First-principles data

formula, symmetry, theory, calculated energy band gap [eV], measured
Sn3O(PO4)F, P3, HSE06, 3.14, "Sn3O(PO4)F (P21/c): band gap = 3.62 eV (powder, 295 K, diffuse reflectance)"